DFT results

vdW-DF2 gives Hf3 Nb3 Pt2 (No. 25) (-4.5% uniaxial strain along [010], other dimensions held) a density of electronic states g(E) within roughly 0.2 eV on either side of the Fermi level of 0.716 states/eV per atom, a strain-induced change in total energy of 39.56 meV per atom and a σ_uniaxial (tensile > 0) of -15.00 GPa.
DFT (PBEsol) predicts that Fe1 Ni5 (No. 65) has a density of electronic states g(E) within roughly 0.2 eV on either side of the Fermi level of 0.961 states/eV per atom, a DOS spin polarization near EF of -68.71 %, a largest local spin magnetic moment μ_spin of 2.766 Bohr magnetons, a magnetocrystalline anisotropy energy (MAE, easy axis positive) of -0.021 meV per atom, a uniaxial magnetocrystalline anisotropy constant Ku (positive for easy axis) of -0.315 MJ/m³ and an orbital magnetic moment of the most magnetic element of 0.051 Bohr magnetons.
DFT-LDA predicts that Ni (Pm-3n) has a density of electronic states g(E) within roughly 0.2 eV on either side of the Fermi level of 2.040 states/eV per atom, a DOS spin polarization near EF of -70.18 % and a largest local spin magnetic moment μ_spin of 0.537 Bohr magnetons. Experiment gives Ni (Fm-3m) an ordered moment of 0.6 μB (for Ni, reduced to saturation at 0 K).
DFT (PBEsol) predicts that Rh3ReAs4 (Pm) (-2% biaxial strain in the (001) plane) has a density of electronic states g(E) within roughly 0.2 eV on either side of the Fermi level of 0.496 states/eV per atom, a strain-induced change in total energy of 10.45 meV per atom and a mean in-plane normal stress in the tension-positive convention of -5.593 GPa.
DFT-LDA gives Mg1 Ni4 Ti1 (No. 216) (on the lattice of MgZrNi4) a density of electronic states g(E) within roughly 0.2 eV on either side of the Fermi level of 0.736 states/eV per atom.
WC predicts that Ni1 Pt3 Te4 (No. 69) (+3% biaxial strain in the (001) plane, other dimensions held) has a density of electronic states g(E) within roughly 0.2 eV on either side of the Fermi level of 0.396 states/eV per atom.
DFT-LDA gives S1 Sb1 (No. 216) a density of electronic states g(E) within roughly 0.2 eV on either side of the Fermi level of 0.636 states/eV per atom, an avg. Fermi velocity vF of 6.845 10⁵ m/s and an E − E(P-3m1) of 534.8 meV per atom.
SCAN gives Cd1 Mo1 N2 (No. 186) a density of electronic states g(E) within roughly 0.2 eV on either side of the Fermi level of 0.144 states/eV per atom.